First-principles data

Cs2MgSn3Se8 (P212121) was studied in r2SCANh, where its calculated band gap equals 2.4 eV. When it is measured, the band gap is 1.92 eV (orthorhombic).
Within rVV10, IrAs3 (Im-3) is found to have an isotropic shear modulus of 78.0 GPa, an isotropic Young's modulus of 192 GPa, an isotropic Poisson's ratio of 0.229, an elastic constant C11 of 231 GPa, an elastic constant C12 of 61.2 GPa and an elastic constant C13 of 61.2 GPa.
Within r2SCAN+rVV10, alpha-manganese sulfide (Fm-3m) is found to have a volume of 17 Å³/atom. Experiment gives MnS (Fm-3m) a volume of 17.82 Å³/atom (diffraction).
LiCrGe2O6 (P21/c) was studied in r2SCAN0, where its energy of formation equals -2.1 eV/atom.